Calculated properties

r²SCAN predicts that Sr3VO4 (P2/c) has a max. atomic spin moment ms of 2.408 μB. TPSS predicts that TiNbF₆ (Fm3̄m) has a max. atomic spin moment ms of 1.708 μB. HSE06 predicts that NiWO4 (P2/c) (+3% biaxial strain in the (100) plane) (remark: not the ground state) has a max. atomic spin moment ms of 1.767 μB, an elastic strain energy of 16.75 meV atom⁻¹ and a mean in-plane normal stress in the tension-positive convention of 8.322 GPa. In experiments on unstrained NiWO4 (P2/c), the ordered moment is 2.25 μB (single crystal, for Ni, single-crystal neutron diffraction). HSE06 predicts that Sr2MnO3 (Immm) (+0.5% uniaxial strain along [010]) (remark: doubtful: the k-mesh, or the interpolation on it, may be too coarse) has a max. atomic spin moment ms of 3.467 μB. PBEsol+U predicts that Ba2HfMnO6 (Fm-3m) (remark: not the ground state) has a max. atomic spin moment ms of 3.021 μB. PBEsol+SOC gives ErFe₂Si₂ (I4/mmm) (+2% (001) biaxial strain, out-of-plane dimension fixed) a max. atomic spin moment ms of 2.426 μB and a largest magnitude of the atomic orbital moment μL of 3.414 μB. PBEsol predicts that RbFeSe₂ (C2/c) has a max. atomic spin moment ms of 2.743 μB. Experiment gives it an ordered moment of 2.66 μB (for Fe, moment perpendicular to chain). r2SCANh predicts that Cs₂PbMnBr₆ (P3̄m1) has a max. atomic spin moment ms of 4.562 μB. HSE06 predicts that Ce₂TiAlO₆ (R3̄) has a max. atomic spin moment ms of 0.990 μB. rVV10 gives PbFe₂I₆ (C2/m) a max. atomic spin moment ms of 3.448 μB. r2SCAN+rVV10 gives NiCrF6 (R-3) (on the lattice of NiMoF6) a max. atomic spin moment ms of 1.824 μB. r²SCAN predicts that LaOsH₆ (R3̄m) (in the ThOsH₆ lattice) (remark: doubtful: the result may have an error that comes from the set-up or the analysis) has a max. atomic spin moment ms of 0.430 μB. r²SCAN gives Cu₂FeSiSe₄ (Fmm2) a max. atomic spin moment ms of 3.272 μB. HSE06 predicts that MnCdSe2 (R-3m) has a max. atomic spin moment ms of 3.655 μB. optB86b-vdW+U predicts that Ba₂VO₄ (I4/mmm) ((100)-plane biaxial strain: +1%) has a max. atomic spin moment ms of 0.984 μB. HSE06 gives BaMnWO₆ (P312) (+2% axial strain in the [112̄0] direction) a max. atomic spin moment ms of 2.775 μB, an elastic strain energy of 2.739 meV atom⁻¹ and a uniaxial normal stress (compression negative) of 3.107 GPa.